Calculated properties

silver magnesium tin oxide (Ag2MgSnO4) (C2/m, no. 12) by r²SCAN → formation energy -1.54 eV atom⁻¹
Hg3In6P5S4 (I-4m2, no. 119) by GGA-PBEsol → formation energy -0.21 eV atom⁻¹
Ca4Pb3Ti3Ta5O24F3 (P1, no. 1) by r²SCAN → formation energy -3.09 eV atom⁻¹
CuTe2 (Imm2) by GGA-PBEsol → formation energy 0.12 eV atom⁻¹
1T-TaS2 (P-3m1) by optB86b-vdW → formation energy -1.11 eV atom⁻¹; vs expt.: TaS2 (hexagonal): formation enthalpy -354 kJ/mol (298 K)
titanium diantimonide (I4/mcm, no. 140) by r²SCAN+rVV10 → formation energy -0.45 eV atom⁻¹
radium copper oxide (RaCu2O4) (Cmmm, no. 65) by r²SCAN+U → formation energy -1.38 eV atom⁻¹
CaMo2O4 (Fd-3m) by r²SCAN+U → formation energy -2.35 eV atom⁻¹
Rh6VO4(PO4)5 (C2, no. 5) by r²SCAN → formation energy -1.73 eV atom⁻¹
calcium pyrovanadate (P41212, no. 92) by r²SCAN → formation energy -3.02 eV atom⁻¹; vs expt.: Ca2V2O7 (P-1): formation enthalpy -3083 kJ/mol (298 K, Kubaschewski's thermochemical tables)
Tm-Pd-Ga compound TmPdGa2 (Cmcm, no. 63) by r²SCAN → formation energy -0.86 eV atom⁻¹
Ti-Nb-Sn compound TiNb5Sn2 (P-4m2, no. 115) by r²SCAN → formation energy -0.24 eV atom⁻¹